Within r²SCAN, rhombohedral KSbTe2 (R3m) is found to have a theoretical density of 4.790 g/cm³, an average nearest-neighbor distance of 3.213 Å, a lattice constant a of 4.464 Å, a unit cell dimension c of 25.07 Å and an average of the 6 shortest interatomic distances from the K site of 3.557 Å.
Within HSE, ceria (cerium(IV) oxide) (Fm-3m) ([001], [110] shear strain component = +4.5%) is found to have a calculated min. direct gap of 3.661 eV. Experiment gives unstrained CeO2 (cubic fluorite, Fm-3m) a smallest direct gap of 3.27 eV (powder, UV-vis absorption).
double perovskite GeLa2MgO6 (under 10 GPa pressure) was studied in PBE0, where its atomic volume equals 11 Å^3/atom.
orthorhombic Mg2Se4TeZn3 (Imm2) was studied in AK13 (remark: doubtful), where its hole effective mass (harmonic mean over directions) equals 0.857 m₀.
orthorhombic CaCuLaPd (Amm2) was studied in GGA-PBEsol, where its electron-phonon resistivity at 300 K equals 31 μΩ-cm.
Within r²SCAN, Nb6WAl (Pm-3) is found to have an electron-phonon resistivity at 300 K of 55 μΩ-cm.
orthorhombic RuV3 (Cmcm) was studied in GGA-PBEsol, where its density of states within about 0.2 eV of the Fermi energy equals 0.552 states/eV per atom.
Within r²SCAN, kotulskite (palladium monotelluride) (P6_3/mmc) ((10-10)-plane biaxial strain: +2.4%, cell clamped out of plane) is found to have a density of states within about 0.2 eV of the Fermi energy of 0.535 states/eV per atom, a mean carrier speed at the Fermi energy of 5.557 10⁵ m/s, an isotropically averaged Drude plasma energy of 5.525 eV, an orientationally averaged ρλ figure of merit of 11.48 10⁻¹⁶ Ω m², a strain energy of 15.76 meV per atom and a mean in-plane normal stress in the tension-positive convention of 4.548 GPa.
orthorhombic Hf3InN (Cmcm) was studied in HSE12, where its atomic volume equals 18 Å^3/atom.
rhombohedral Cd6SeTe5 (R3) was studied in r2SCAN+D3(BJ), where its hole effective mass (harmonic mean over directions) equals 0.252 m₀.
Within PET-OMat-S (machine-learned potential), tetragonal HgKNaTe2 (I-4m2) is found to have a formation energy of -0.7 eV/atom.
tetragonal LaLuO8V2 (I-4m2) was studied in GGA-PBEsol, where its B0 equals 129 GPa.
hexagonal Au2BaPd3 (P6/mmm) was studied in PET-OMat-S (machine-learned potential), where its B0 equals 92 GPa.
β-diniobium nitride (P-31m) was studied in r²SCAN, where its formation energy equals -1.1 eV/atom. Experiment gives it a formation enthalpy of -255.6 kJ/mol (298.15 K, combustion bomb calorimetry).
Within PBEsol+U, tetragonal BaCu2O2 (I4_1/amd) is found to have a calculated energy band gap of 2.1 eV.
orthorhombic Al2S2Se (Imm2) was studied in r²SCAN, where its atomic volume equals 23 Å^3/atom.
Within GGA-PBEsol, orthorhombic Al4PtRu3 (Pmmm) is found to have a min. optical phonon freq. at Γ (imag. as negative) of 101.8 cm^-1.
cubic hafnium dioxide (HfO2) (Pa-3) was studied in r²SCAN, where its theoretical density equals 10.18 g/cm³, its average nearest-neighbor distance equals 2.106 Å, its lattice constant a equals 5.160 Å and its average of the 6 shortest interatomic distances from the Hf site equals 2.106 Å. Experimentally, HfO2 (phase not stated) has a density of 10 g/cm³.
InCu3S2 (C2/m) was studied in GGA-PBEsol (remark: doubtful: the gap is so narrow that the bands may be inverted), where its hole effective mass (harmonic mean over directions) equals 0.298 m₀.
Within GGA-PBEsol, hexagonal Al3RhSn2Ti3 (P-62m) (remark: doubtful) is found to have an electron-phonon resistivity at 300 K of 229 μΩ-cm.
Within HLE16, tetragonal Hg3Te5Zn2 (I-4m2) is found to have a calculated energy band gap of 0.5 eV.
monoclinic Al3AsSb2 (Cm) was studied in GGA-PBEsol, where its hole effective mass (harmonic mean over directions) equals 0.201 m₀, its G_VRH equals 31.61 GPa, its Young's modulus (Voigt–Reuss–Hill average) equals 80.29 GPa, its Poisson's ratio from the Hill-averaged bulk and shear moduli equals 0.270 and its Vickers hardness predicted by an empirical model equals 4.773 GPa.
tetragonal AlMnW (I4mm) was studied in HSE, where its elastic constant C13 equals 158.2 GPa, its elastic constant C33 equals 328.2 GPa, its elastic constant C44 equals 119.5 GPa, its Poisson's ratio from the Hill-averaged bulk and shear moduli equals 0.262, its longitudinal wave velocity of the polycrystalline aggregate equals 5.992 km/s and its S-wave velocity of the polycrystalline material equals 3.401 km/s.
monoclinic lithium orthotantalate (Li3TaO4) (C2/m) was studied in HSE, where its calculated energy band gap equals 4.2 eV. Measurements on Li3TaO4 (alloy, Fm-3m) find a band gap of 4.65 eV.